First-principles data

KAl2Ga (space group F-43m); SCAN; E_form 0.30 eV atom⁻¹
CoCu3In4 (space group P3m1); PBEsol; E_form 0.30 eV atom⁻¹
cubic yttrium oxide; PBEsol; E_form -3.66 eV atom⁻¹ [expt.: formation enthalpy = -455.4 kcal/mol (cubic, 298 K)]
cubic barium sodium ruthenium oxide Ba2NaRuO6 (space group Fm-3m); SevenNet-0 (machine-learned potential); E_form -1.85 eV atom⁻¹
Na2H2OS (space group Pm); SevenNet-l3i5+D3(BJ) (machine-learned potential) (remark: doubtful: it relaxed to a cell whose proportions differ from the given one's by over 8%); E_form -1.04 eV atom⁻¹
monoclinic gallium tantalate (GaTaO4) (space group C2); MACE-MPA-0 (machine-learned potential); E_form -2.50 eV atom⁻¹
trigonal ScGe2SbTe5 (space group P3m1); LDA; E_form -0.41 eV atom⁻¹
tetragonal Ge2ZrTiO6 (space group P4/mmm); PBE; E_form -2.02 eV atom⁻¹
rhombohedral aluminum hafnium zirconium carbide Al4HfZrC5 (space group R3m); vdW-DF2 (remark: doubtful: it includes the strain energy of another functional's geometry); E_form -0.58 eV atom⁻¹
orthorhombic Re2S3Te (space group Imm2); LDA; E_form -0.37 eV atom⁻¹
Pb3WS6 (space group Fm-3m); PET-OMat-S (machine-learned potential); E_form -0.07 eV atom⁻¹
spinel CdAl2O4 (space group Fd-3m); PW91; E_form -2.47 eV atom⁻¹ [expt.: formation enthalpy = -1917 kJ/mol (298 K, Kubaschewski's thermochemical tables)]
tetragonal WTaGe2Si2 (space group P4mm); r²SCAN; E_form -0.15 eV atom⁻¹
monoclinic tantalum molybdenum telluride TaMoTe4 (space group Pm); vdW-DF-cx; E_form -0.27 eV atom⁻¹
RbNbS3 (space group Amm2); PBE (remark: doubtful: it includes the strain energy of another functional's geometry); E_form -0.98 eV atom⁻¹
cubic intermetallic Li2AgBi (space group Fm-3m); PET-OMAD-S (machine-learned potential); E_form -0.35 eV atom⁻¹
tetragonal cadmium mercury antimonide CdHg5Sb4 (space group P-42m); PBEsol; E_form 0.20 eV atom⁻¹
tetragonal cesium cadmium chloride Cs3CdCl5 (space group I4/mcm); PBE; E_form -1.79 eV atom⁻¹
Sr2AsF (space group P4/mmm); LDA; E_form -2.37 eV atom⁻¹
trigonal intermetallic CaMg2Bi2 (space group P-3m1); PBEsol; E_form -0.57 eV atom⁻¹
orthorhombic intermetallic In2GaBi3 (space group Imm2); PBEsol; E_form 0.06 eV atom⁻¹
hexagonal intermetallic TaWAl6 (space group P-6m2); PET-MAD-S 1.6 (machine-learned potential); E_form -0.10 eV atom⁻¹
InAlSb2 (space group R3m); PBEsol; E_form -0.08 eV atom⁻¹
SnSSe, two-dimensional (2D) nanosheet; PBE; E_form -0.35 eV atom⁻¹